Simulation summary

Experimentally, Tl2Hg3Se4 (C2/c) has a volume of 27.26 Å³/atom (293 K, diffraction).
Task: estimate the PBE0 result for monoclinic Tl2Hg3Se4 (C2/c, No. 15).
Answer: volume 30.6 Å³/atom

Q: What does HSE06+D3 give for hexagonal Nd3Ga3Ge2O10S3 (P-62c, No. 190)?
A: The formation energy is -2.31 eV/atom.